First-principles data

Fe7Co (Im-3m)
functional: DFT (r2SCAN)
formation energy: -0.06 eV per atom

Hf2IrPtSnBi (Pmm2)
functional: DFT (r2SCAN)
formation energy: -0.89 eV per atom

ordered Mg0.5Cd0.5Te (R3m)
functional: r2SCAN+rVV10
bulk modulus: 40 GPa

ordered Mg0.25Zn0.75S (P-43m)
functional: DFT (r2SCAN)
volume: 20.3 Å³ per atom

Li3Pd2CuH9 (R-3m)
functional: DFT (r2SCAN)
volume: 9.0 Å³ per atom

Cs2PbGe (R3)
functional: DFT (r2SCAN)
volume: 46.2 Å³ per atom

Ge2ON2 (Amm2)
functional: hybrid DFT (HSE06)
computed least direct gap: 4.57 eV

Ti4Al2CO (P-3m1)
functional: linear response in r2SCAN
electron-phonon coupling λ: 0.36

α-AgVO3
functional: r2SCAN+rVV10
formation energy: -1.86 eV per atom

ZnBeTe2 (I-42d)
functional: r2SCAN+rVV10
formation energy: -0.49 eV per atom

CuCd2GaTe4 (I-42m)
functional: HSE06+D3
formation energy: -0.39 eV per atom

ordered Mg0.2Cd0.8Se (I-4)
functional: derived from AMSET without the carriers' screening of phonons (r2SCAN's bands fitted to HSE06's, with spin-orbit coupling), and from the phonons' Boltzmann equation (r2SCAN+rVV10)
peak figure of merit with holes at 600 K for the lattice scaled from 300 K: 0.22

ordered ZnGe0.5Si0.5As2(230) (Pc)
functional: DFT (r2SCAN)
remark: may be polar
surface energy: 0.69 J/m²

La3AlTiS7 (P63)
functional: DFT (r2SCAN)
remark: the magnetic order is undecided
net magnetic moment: 0.17 μB per atom

BeTe(301) (P42/mnm)
functional: DFT (r2SCAN)
surface energy: 0.34 J/m²

Zn2InAsSe2 (Imm2)
functional: r2SCAN+rVV10
energy above competing phases: 40 meV/atom

MgSn2F6 (Pmn21)
functional: r2SCAN+rVV10
volume: 14.7 Å³ per atom

Ba2PdO3 (Immm)
functional: DFT (r2SCAN)
volume: 17.5 Å³ per atom
experiment: volume 17.39 Å³/atom (diffraction)

Ta2O5 (C2/m)
functional: hybrid DFT (HSE06)
net magnetic moment: 0.00 μB per atom

OsSb2 (Pnnm)
functional: r2SCAN+rVV10
net magnetic moment: 0.00 μB per atom

Hf2Sb3 (P4/nmm)
functional: r2SCAN+rVV10
spin polarisation of the current, negative for the minority spin: 0.00 %
root-mean-square Fermi velocity: 6.25 10⁵ m/s
lowest plasma frequency of any direction: 1.13 eV
resistivity times mean free path: 24.7 10⁻¹⁶ Ω m²
resistivity times mean free path, along the best axis: 17.3 10⁻¹⁶ Ω m²
resistivity times mean free path, along the worst axis: 175.4 10⁻¹⁶ Ω m²

Rb2PtF6(01-12) (P-3m1)
functional: DFT (r2SCAN)
surface energy: 0.20 J/m²

Cs2RbBaBi4O12 (P4/mmm)
functional: r2SCAN+rVV10
spin polarisation of the current, negative for the minority spin: 0.00 %
root-mean-square Fermi velocity: 8.41 10⁵ m/s
lowest plasma frequency of any direction: 2.04 eV
resistivity times mean free path: 63.5 10⁻¹⁶ Ω m²
resistivity times mean free path, along the best axis: 55.0 10⁻¹⁶ Ω m²
resistivity times mean free path, along the worst axis: 91.9 10⁻¹⁶ Ω m²

Ge13Se3 (Pmma)
functional: hybrid DFT (HSE06)
computed band gap: 0.28 eV